First-principles data

DFT (LDA) predicts that V_Sr (q = 0) in SrNiSn2Ge (I4mm, #107) (25-atom cell) has a DOS within ~0.4 eV of E_F of 0.400 states/eV per atom.

rev-vdW-DF2 predicts that In substituting for Pb (site 1 of 2) in Pb3O4 (Pbam) (1 in 12) has a calculated largest gap near E_F of 0.862 eV and a calculated E_gap (HOMO-LUMO) of 0.000 eV. Experimentally, undoped Pb3O4 (red lead, P42/mbc) has a band gap of 2.14 eV.

DFT-r2SCAN gives Te_S in Ag2Al2SSe3 (C2, #5) (1 in 4) a ΔE_sub of 1.14 eV.

DFT-HSE06 predicts that W substituting for V in Ti5VC3 (Cmmm) (1 in 4) has a DOS within ~0.4 eV of E_F of 0.412 states/eV per atom.

HSE06+D3(BJ) predicts that a nanosheet of HBiSe2O6 (Cmc21, #36) (1 layer) (remark: doubtful) has an IP of 7.43 eV.

HISS predicts that Y4Co4Ga (C2/m, #12) has a DOS within ~0.2 eV of E_F of 0.443 states/eV per atom.

SevenNet-l3i5 (machine-learned potential) gives the (10-10) surface of Ti6N2O (P-31m) (17.8 Å film) a γ_surf of 1.66 J/m2.

SevenNet-l3i5 (machine-learned potential) gives Cr_Hf in cubic hafnium(IV) nitride (I-43d, #220) (1 in 12) a ΔE_sub of 3.97 eV.

BEEF-vdW predicts that V_La (q = 0) in LaCr2Si2C (P4/mmm, #123) (24-atom cell, from the pure elements) (remark: doubtful: it includes the strain energy of another functional's geometry) has a ΔE_f of 4.23 eV.

DFT-r2SCAN gives a (110) slab of LaBi2Sb2 (Cmcm, #63) (8.8 Å film) a work function φ of 3.66 eV.

DFT-r2SCAN predicts that CuCo2As2O8 (P-1, #2) has an E_form of -1.23 eV atom⁻¹.

DFT-r2SCAN predicts that a neutral Y vacancy in Y2Ni4AuAs3 (P-4m2) (30-atom cell, from the pure elements) has a ΔE_f of 4.22 eV.

DFT-r2SCAN gives Sc_Hf in HfAsP (P4/nmm, #129) (1 in 8) (remark: doubtful) a ΔE_sub of -0.10 eV.

DFT-HSE06 gives S_Cl in cesium sodium iron chloride (I4/mmm, #139) (1 in 18) a calculated largest gap near E_F of 1.230 eV, a calculated E_gap (HOMO-LUMO) of 1.230 eV, a net μ_spin per cell of 14 μB and a max. atomic spin moment m_s of 4.196 μB. Experimentally, undoped Cs2NaFeCl6 (Fm-3m) has a band gap of 2.07 eV.

DFT-r2SCAN gives a (110) slab of LaScAl2 (P4/mmm, #123) (10.0 Å film) a work function φ of 2.92 eV.

DFT-PBEsol predicts that FeCoNiB3 (Cm, #8) has a DOS within ~0.4 eV of E_F of 0.468 states/eV per atom, a spin polarization around the Fermi energy of -3.05 % and a max. atomic spin moment m_s of 0.627 μB.